formula  space group  case  method  remark  result  experimental value
Ru2Cl5Br  Amm2, No. 38  +3% biaxial strain parallel to (001)  PBE+D3(BJ)  -  mean atomic volume 24.1 Å³ per atom  -
ZnV<sub>2</sub>O<sub>6</sub>  C2/m  -  CHGNet 0.3.0 (machine-learned potential)  -  mean atomic volume 13.6 Å³ per atom  ZnV2O6 (C2): volume = 11.07 Å³/atom (diffraction)
ZrTiO4  C2/m  -  GGA-PBEsol  -  d<sub>min</sub>(O–first shell) 1.753 Å; longest O–X distance (X = first-shell neighbor) 2.201 Å  -
ZrGeTe<sub>4</sub>  Cmc2<sub>1</sub>  -  GGA-PBE  -  E<sub>f</sub> -0.52 eV/atom  -
GdCo<sub>12</sub>B<sub>6</sub>  R-3m  -  PBE+U  -  mean atomic volume 9.9 Å³ per atom  -
SnGeC  Imm2  -  r²SCAN  -  density of states N(E) averaged over approximately E<sub>F</sub> ± 0.2 eV 0.304 states/eV per atom  -
In<sub>2</sub>AlSb<sub>3</sub>  C222<sub>1</sub>  -  SCAN  doubtful: it includes the strain energy of another functional's geometry  relative energy E<sub>rel</sub> (reference: I-4m2 ordering) -5.200 meV atom⁻¹  -
In<sub>2</sub>AlGaN<sub>4</sub>  P3m1  +1.6% uniaxial strain along [11-20]  r²SCAN+rVV10  -  theoretical direct band gap 0.940 eV  -
rock-salt TaC  Fm-3m  -  r²SCAN  -  mean atomic volume 11.1 Å³ per atom  volume = 11.04 Å³/atom (diffraction)
NbWReS<sub>6</sub>  -  nanosheet, +2.4% biaxial strain in its plane  PET-OMAD-S+D3(BJ) (machine-learned potential)  -  strain energy per atom 15.42 meV atom⁻¹; avg. in-plane σ<sub>2D</sub> (tension > 0) 3.441 N/m  -
ordered HfSe<sub>1.2</sub>Te<sub>0.8</sub>  P3m1  -  rev-vdW-DF2  -  mean atomic volume 26.8 Å³ per atom  -
ZrTa<sub>2</sub>C<sub>3</sub>  C2/m  C2/m order  GGA-PBE  -  mean atomic volume 11.8 Å³ per atom  -
WHf<sub>2</sub>SiO<sub>8</sub>  Pm  at 1.5 GPa  vdW-DF-C09  -  mean atomic volume 11.0 Å³ per atom  -
B2 MgAg  Pm-3m  -  WC  without LO-TO splitting  highest phonon wavenumber at q = 0 (without LO–TO splitting) 207 cm^-1  -
RuW2NbO8  Cmmm  at 9 GPa  GGA-PBEsol  -  longest Ru–X distance (X = first-shell neighbor) 2.025 Å; volume strain ε<sub>V</sub> -2.922 %  -
ordered Si<sub>0.5</sub>Ge<sub>0.5</sub>  P6<sub>3</sub>/mmc  -  LDA  -  mean atomic volume 17.2 Å³ per atom  -
Sr<sub>3</sub>Ru<sub>2</sub>O<sub>7</sub>  I4/mmm  -  SCAN  -  total magnetic moment per atom 0.33 μB/atom  -
AlB2-type HfB<sub>2</sub>  -  at 16 GPa  AM05  -  density of states N(E) averaged over approximately E<sub>F</sub> ± 0.2 eV 0.094 states/eV per atom; direction-averaged Drude plasma frequency 4.919 eV; ab-plane unscreened plasma frequency 5.017 eV; free-carrier plasma energy in the c direction 4.718 eV; ⟨ρλ⟩ (orientational average) 20.88 10⁻¹⁶ Ω m²; in-plane ρ<sub>0</sub> × λ (⊥ c) 20.06 10⁻¹⁶ Ω m²  -
Mn  Im-3m  -  GGA-PBE  not the ground state  total magnetic moment per atom 0.85 μB/atom  -
B2 YZn  -  -  GGA-PBE  -  mean atomic volume 22.9 Å³ per atom  volume = 22.90 Å³/atom (diffraction)
MgCdS2O8  Amm2  -  SevenNet-l3i5 (machine-learned potential)  -  K<sub>0</sub> 58 GPa  -
HfVN<sub>2</sub>  P4/mmm  -  PET-OMat-S (machine-learned potential)  -  mean atomic volume 10.5 Å³ per atom  -
BaHgO<sub>2</sub>  R-3m  -  MACE-MPA-0 (machine-learned potential)  -  mean atomic volume 24.8 Å³ per atom  BaHgO2 (P6322): volume = 20.59 Å³/atom (diffraction)
AlInPAs  R3m  -0.8% biaxial strain in the (11-20) plane  GGA-PBE  -  electron effective mass m* 0.08 m_e  -
PbRuO<sub>3</sub>  Pm-3m  -  GGA-PBEsol  -  density of states N(E) averaged over approximately E<sub>F</sub> ± 0.2 eV 0.590 states/eV per atom; electron spin polarization in an energy window around E<sub>F</sub> -1.60 %; max. atomic spin moment m<sub>s</sub> 0.994 Bohr magnetons  -
LuNbO2  R-3m  -  GGA-PBEsol  -  mean atomic volume 11.5 Å³ per atom  -
CaAgGaSb<sub>2</sub>  P3m1  -  PW91  -  density of states N(E) averaged over approximately E<sub>F</sub> ± 0.2 eV 0.283 states/eV per atom  -
MgO  P4<sub>2</sub>/mnm  -  GGA-PBEsol  -  low-frequency dielectric constant 5.7  MgO (Fm-3m): static permittivity = 9.8 (bulk)
rock-salt YSb  -  -  SevenNet-l3i5 (machine-learned potential)  -  mean atomic volume 30.0 Å³ per atom  volume = 29.28 Å³/atom (diffraction)
CaGe<sub>2</sub>  I4/mmm  -  r²SCAN  -  theoretical VBM–CBM gap 0.00 eV  -
ordered Sc<sub>0.5</sub>Al<sub>0.5</sub>N  P4/mmm  at 6 GPa  GGA-PBE  without LO-TO splitting  highest phonon wavenumber at q = 0 (without LO–TO splitting) 641 cm^-1  -
PtNi<sub>3</sub>Si<sub>4</sub>  Pm  -  PET-OMat-S (machine-learned potential)  -  E<sub>f</sub> -0.52 eV/atom  -